{"formula": "MgCdZnO3", "sg": "Cm", "case": "at 8 GPa", "xc": "PBEsol", "mean atomic volume [Å³/atom]": 12.4}
{"formula": "TbCoCd4", "sg": "P-62m", "xc": "PBE", "mean atomic volume [Å³/atom]": 21.1}
{"formula": "Mo3ReS8", "sg": "P-6m2", "xc": "PBE+D3(BJ)", "mean atomic volume [Å³/atom]": 17.1}
{"formula": "HfZr2N3", "sg": "P-3m1", "xc": "PBEsol", "mean atomic volume [Å³/atom]": 11.6}
{"formula": "B27 TiSi", "case": "-1.2% uniaxial strain along [100]", "xc": "LDA", "mean atomic volume [Å³/atom]": 14.1}
{"formula": "AuAgPb3", "sg": "C2", "case": "-3% uniaxial strain along [001]", "xc": "r2SCAN", "mean atomic volume [Å³/atom]": 26.4}
{"formula": "SrAl2PbO6", "sg": "R32", "case": "at 12 GPa", "xc": "PET-OMAD-S (machine-learned potential)", "mean atomic volume [Å³/atom]": 10.0}
{"formula": "Pb3F5I", "sg": "Cmc21", "xc": "PBEsol", "mean atomic volume [Å³/atom]": 19.7}
{"formula": "HfO2", "sg": "Pca21", "case": "-3.6% biaxial strain in the (001) plane", "experiment": "unstrained HfO2 (P21/c): volume 11.53 Å³/atom (diffraction)", "xc": "PET-OMAD-S (machine-learned potential)", "mean atomic volume [Å³/atom]": 10.4}
{"formula": "AlTlS2", "sg": "P6_3/mmc", "xc": "LDA", "mean atomic volume [Å³/atom]": 19.7}
{"formula": "HfTe2", "sg": "P-3m1", "case": "-3% uniaxial strain along [1-100]", "xc": "r2SCAN+rVV10", "mean atomic volume [Å³/atom]": 30.3}
{"formula": "ZrNbN2", "sg": "P-6m2", "case": "+0.5% biaxial strain in the (0001) plane", "xc": "MACE-MPA-0 (machine-learned potential)", "mean atomic volume [Å³/atom]": 11.5}
{"formula": "cubic SrZrO3", "sg": "Pm-3m", "case": "+1% biaxial strain in the (111) plane", "experiment": "unstrained SrZrO3 (Pnma): volume 13.79 Å³/atom (diffraction)", "xc": "WC", "mean atomic volume [Å³/atom]": 14.3}
{"formula": "TiSn3Se8", "sg": "C2/m", "xc": "r2SCAN+D3(BJ)", "mean atomic volume [Å³/atom]": 25.3}
{"formula": "SrTiO2Se", "sg": "Pmm2", "case": "at 7.5 GPa", "xc": "PET-OMat-S (machine-learned potential)", "mean atomic volume [Å³/atom]": 16.5}
{"formula": "ordered In0.5Ga0.5S", "sg": "P-6m2", "case": "+2.25% biaxial strain in the (0001) plane", "xc": "PET-OMat-S+D3(BJ) (machine-learned potential)", "mean atomic volume [Å³/atom]": 24.6}